TaPbSe2 (space group P-6m2) by SevenNet-0 (machine-learned potential) -> cell volume per atom 25 Å^3/atom [measured: volume = 23.96 Å³/atom (diffraction)]
orthorhombic N2OSi2 (space group Cmc21, No. 36), (010) facet, d_slab = 11.1 Å by HSE -> computed bandgap 4.5 eV
rhombohedral CdF6Pt (space group R-3, No. 148), Cd_i[0] defect, relative to the pure elements, supercell of 32 atoms by GGA-PBE -> formation energy -0.2 eV
orthorhombic Al5CuW2 (space group Cmmm, No. 65), Cr_W defect (next to 12 Al), biaxial ε∥ = +1.6% on (110), 12.5% Cr by BLYP -> electronic DOS in a window of about ±0.4 eV centered on the Fermi energy 0.223 states/eV per atom, degree of spin polarisation around EF 15.97 %, total spin magnetic moment of the cell 0.515 μ_B, largest local spin magnetic moment μ_spin 0.766 μ_B